monoclinic CdMoO3(SO4) (space group P21, no. 4); r2SCAN meta-GGA; V/N: 17.4 Å^3/atom
tetragonal Sc2RuCd (space group P4/mmm, no. 123); r2SCAN meta-GGA; V/N: 19.2 Å^3/atom
orthorhombic CsKPd (space group Pnma, no. 62); DFT (PBE); V/N: 41.4 Å^3/atom
orthorhombic SrCaPb (space group Pnma, no. 62); r2SCAN+rVV10; V/N: 35.1 Å^3/atom [experiment: volume = 35.84 Å³/atom (diffraction)]
monoclinic LiMnWCl6 (space group C2, no. 5); r2SCAN+U; V/N: 23.6 Å^3/atom
orthorhombic BiOBr (bismuth oxybromide) (space group Pnma, no. 62); DFT (PBE); V/N: 23.3 Å^3/atom [experiment: BiOBr (P4/nmm): volume = 20.64 Å³/atom (diffraction)]
orthorhombic SrLaCl3 (space group Cmmm, no. 65); r2SCAN meta-GGA; V/N: 31.8 Å^3/atom
tetragonal CsLuSn (space group P4/nmm, no. 129); r2SCAN meta-GGA; V/N: 41.9 Å^3/atom
Ca2ReGeC (space group Pnma); DFT (PBE); V/N: 23.3 Å^3/atom
Na2CaBi2O5 (space group P1); r2SCAN+rVV10; V/N: 14.6 Å^3/atom
triclinic NaCuMn2F8 (space group P-1, no. 2); r2SCAN+U; V/N: 12.6 Å^3/atom
cubic AgBr (silver bromide) (space group F-43m, no. 216); r2SCAN+rVV10; V/N: 29.7 Å^3/atom [experiment: AgBr (Fm-3m): volume = 24.07 Å³/atom (diffraction)]
SrMnSbF (space group P4/nmm); r2SCAN meta-GGA; V/N: 22.1 Å^3/atom
tetragonal Na2HgO2 (space group I4/mmm, no. 139); r2SCAN meta-GGA; V/N: 15.3 Å^3/atom [experiment: volume = 15.58 Å³/atom (diffraction)]
Cs4Cu2O3 (space group Cc); r2SCAN meta-GGA; V/N: 28.1 Å^3/atom
trigonal ScTi2Cu2P4 (space group P-3m1, no. 164), no spin; r2SCAN meta-GGA; V/N: 15.7 Å^3/atom